Crystal & Space group & System & Method & Result & experimental value \\
\hline
LiNbO2 & P63/mmc & +2.4% biaxial strain in the (11-20) plane & r2SCAN & lattice constant a 2.949 Å; lattice constant c 10.67 Å; density 5.540 g/cm³; mean distance to the nearest neighbour 2.132 Å; shortest distance from Nb to its first shell of neighbours 2.139 Å; longest distance from Nb to its first shell of neighbours 2.169 Å & unstrained LiNbO2 (P63/mmc): a = 2.9, c = 10.46 Å (experimental value quoted from earlier work) \\
AuAgSn4 & P4/mmm & - & r2SCAN & density of states within about 0.4 eV of the Fermi level 0.441 states/eV per atom; highest zone-centre vibration of the computed cell 135.9 cm⁻¹ & - \\